CrNa3Br6 [P-31c, trigonal]
functional: DFT-PBEsol
K0: 17 GPa

monoclinic InSe
functional: rVV10
K0: 29 GPa
experiment: bulk modulus 44 GPa (equation-of-state fit)

AgAu5P [P4/mmm]
functional: DFT-PBEsol
K0: 140 GPa

PtPd2Ge4 [R-3m]
functional: MACE-MPA-0 (machine-learned potential)
K0: 102 GPa

C26H8Cl2F14N2O4 [P-1, triclinic]
functional: rVV10
K0: 14 GPa

InAg2AuSc4 [R-3m, rhombohedral]
functional: DFT-HSE06
K0: 89 GPa

Cs2ThCl6 [Fm-3m]
functional: DFT-PBEsol
K0: 10 GPa

Cr3Ru7 [C2/m]
functional: SevenNet-0 (machine-learned potential)
K0: 245 GPa

Ba3TiO5 [P-43m]
functional: DFT-PBEsol
K0: 76 GPa

NbLu2KO6 [P2_1/c, monoclinic]
functional: DFT-PBEsol
K0: 118 GPa

CoLa2MgC [P4/mmm, tetragonal]
functional: DFT-HSE06
K0: 79 GPa

Sn2MgSe3 [C2/c, monoclinic]
functional: MACE-MPA-0 (machine-learned potential)
K0: 47 GPa

Li3Pt4Mn [Pmmm, orthorhombic]
functional: DFT-PBEsol
K0: 126 GPa

TiPt9Cu2 [I4/mmm], I4/mmm order with 67% unlike pairs
functional: EAM (force field)
K0: 257 GPa

Ag2Ca2STeF2 [P4mm, tetragonal]
functional: r²SCAN+rVV10
K0: 69 GPa

CO2 [P42/mnm], started as P41212
functional: DFT (LDA)
K0: 15 GPa
experiment: CO2 (I, Pa-3): bulk modulus 6 GPa (high-pressure phase, zero-pressure value)

NiPdK2H6 [P-3m1, trigonal]
functional: MACE-MPA-0 (machine-learned potential)
K0: 35 GPa

ErTi3N4 [P63/mmc]
functional: MACE-MPA-0 (machine-learned potential)
K0: 236 GPa

CClN [R3m, rhombohedral]
functional: DFT (LDA)
K0: 15 GPa

IrFe3 [P6_3/mmc, hexagonal]
functional: MACE-MPA-0 (machine-learned potential)
K0: 68 GPa

Cs2N3Cl [P4/mbm, tetragonal]
functional: DFT-PBEsol
K0: 18 GPa

RuW4Nb2Ta [R-3m, rhombohedral]
functional: DFT-r2SCAN
K0: 264 GPa

Ni2Ru3Ba [P6/mmm, hexagonal]
functional: DFT-r2SCAN
K0: 156 GPa

AsNi2GaO6 [R3, rhombohedral], at the lattice parameters of SbNi2GaO6
functional: MACE-MPA-0 (machine-learned potential)
K0: 103 GPa